SnSb2Te4 (space group R-3m), sheet, 2 layers; DFT-LDA; E_vac − E_CBM: 4.53 eV
CoSiTi (space group P-62m, No. 189), arsenic dopant on a silicon site (next to 6 Co and 3 Ti), with 16.7% arsenic; DFT (PBEsol); density of electronic states g(E) within roughly 0.4 eV on either side of the Fermi level: 0.757 states/eV per atom
Ga2AuBi3 (space group P6/mmm); DFT (PBEsol); mean atomic volume: 24.8 Å3/atom
PdTh (space group Pnma, No. 62); DFT (r2SCAN); mean atomic volume: 24.4 Å3/atom [measured: volume 24.25 Å³/atom (diffraction)]
S3SeTiZr (space group P3m1, No. 156), bismuth dopant on a selenium site, 1-in-4 replacement; DFT-LDA (remark: doubtful: it includes the strain energy of another functional's geometry); substitution energy: 1.85 eV
MoN3TaW (space group Pmn21, No. 31), neutral nitrogen vacancy defect (next to 2 Mo, 3 Ta and 1 W), 24-atom supercell; WC; density of electronic states g(E) within roughly 0.4 eV on either side of the Fermi level: 0.399 states/eV per atom
Al3AsNP (space group P3m1, No. 156), (11-20) facet, 7.3-Å-thick slab; HSEsol; calculated VBM–CBM gap: 2.05 eV
B20 iron monosilicide, (001) facet, 6.6-Å-thick slab; DFT (r2SCAN) (remark: doubtful); work function φ: 4.63 eV
Al2Ga4N5P (space group P3m1, No. 156); PET-MAD-S 1.6 (machine-learned potential); Voigt–Reuss–Hill shear modulus: 86.71 GPa; modulus of elasticity (Hill average): 221.5 GPa; second-order elastic constant C11: 281.0 GPa; second-order elastic constant C12: 115.6 GPa; second-order elastic constant C13: 91.68 GPa; second-order elastic constant C33: 333.1 GPa
Ni2Sc2Sn (space group P4/mbm, No. 127), (100) facet, 7.0-Å-thick slab; DFT-LDA; density of electronic states g(E) within roughly 0.2 eV on either side of the Fermi level: 0.724 states/eV per atom
inverse Heusler CoMn2Si, (110) facet, 4.0-Å-thick slab; DFT (PBE); net spin moment: 2.01 Bohr magnetons per atom
NiAuSn2 (space group P-3m1), (10-10) surface, 10.8 Å film; RPBE; density of electronic states g(E) within roughly 0.2 eV on either side of the Fermi level: 0.603 states/eV per atom
bct Sn (space group I4/mmm), (110) surface, 10.3 Å film; DFT (PBE); surface energy per unit area: 0.34 J m-2 [measured: Sn (I41/amd): mean surface energy 0.69 J/m²]
Hf2ZrSnS8 (space group C2/m); DFT (PBE); ΔEf: -1.22 eV/atom
CMo2NTi2 (space group I-4m2, No. 119), (100) facet, 4.2-Å-thick slab; DFT (PBE); density of electronic states g(E) within roughly 0.2 eV on either side of the Fermi level: 0.747 states/eV per atom
Li, (110) film, about 10 Å thick, with Ag for the outermost Li; DFT (PBEsol); work function φ: 3.99 eV
Co4GaMn2Tl (space group R-3m, No. 166), lithium dopant on a manganese site, 1-in-8 replacement; DFT (PBE); a-axis lattice constant: 4.144 Å; lattice parameter c: 20.65 Å; ⟨dNN⟩ (dopant site, 14-fold coordination): 2.734 Å; per-atom volume change ΔV/V0: 0.014 %
palladium monosilicide (space group P4/nmm, No. 129), (101) facet, 11.3-Å-thick slab; DFT (PBE); mean NN distance: 2.453 Å; vertical distance between the film's topmost and bottommost nuclei: 10.30 Å; shortest interatomic distance d_min: 2.417 Å
O5SnW (space group Pmc21, No. 26); DFT (PBE) (remark: doubtful); direction-averaged hole mass mh (harmonic mean): 4.000 m0
SiGe3C2O4 (space group C2); rSCAN (remark: doubtful: it includes the strain energy of another functional's geometry); ΔEf: -0.99 eV/atom
Ga2NiSe4 (space group I-42m, No. 121), (101) facet, 9.8-Å-thick slab; DFT (PBE); E_vac − E_CBM: 5.42 eV
Ge2HfSi2Ti (space group C2, No. 5), (100) facet, 8.8-Å-thick slab; DFT (PBE); density of electronic states g(E) within roughly 0.2 eV on either side of the Fermi level: 0.472 states/eV per atom
YNi2B2C (space group I4/mmm), (100) surface, 3.5 Å film; DFT (r2SCAN); density of electronic states g(E) within roughly 0.2 eV on either side of the Fermi level: 0.500 states/eV per atom
C2MoSi (space group P3m1, No. 156), (11-20) facet, 9.4-Å-thick slab; PW91; work function φ: 4.56 eV
AgF6Si (space group P-1, No. 2); PBE+D3 (remark: doubtful: it includes the strain energy of another functional's geometry); ΔEf: -2.30 eV/atom
ordered NiSi0.5Ge0.5 (space group Pmc21, No. 26), (010) facet, 11.5-Å-thick slab; DFT (PBE); surface energy per unit area: 1.87 J m-2
ordered Ga0.5Al0.5N (space group P3m1, No. 156); RPBE; calculated largest eigenvalue gap in the neighborhood of the Fermi level: 2.861 eV; calculated energy separation between the highest filled and lowest empty states: 2.861 eV
α-PbO2-type tin(IV) oxide, (001) facet, 10.5-Å-thick slab; DFT (PBEsol); surface energy per unit area: 1.57 J m-2
TiMoN2 (space group Pmm2), neutral N vacancy (next to 4 Mo and 2 Ti), 32-atom cell, from the pure elements; DFT (PBEsol); E_f: 4.08 eV
Al2GaInSe6 (space group R3, No. 146), neutral indium antisite on the aluminum site (site 2 of 2), 40-atom supercell; LAK (remark: doubtful: the average over energy may be far from the value at the Fermi level itself, and can even change the other way); density of electronic states g(E) within roughly 0.4 eV on either side of the Fermi level: 0.004 states/eV per atom
N2TaV (space group Imm2, No. 44), (100) facet, 4.3-Å-thick slab; r2SCAN+rVV10 (remark: doubtful: it includes the strain energy of another functional's geometry); surface energy per unit area: 3.78 J m-2
FeSi-type OsSi (space group P213), neutral Os vacancy, 32-atom cell, Si-rich; DFT (PBE) (remark: doubtful: it includes the strain energy of another functional's geometry); E_f: -0.29 eV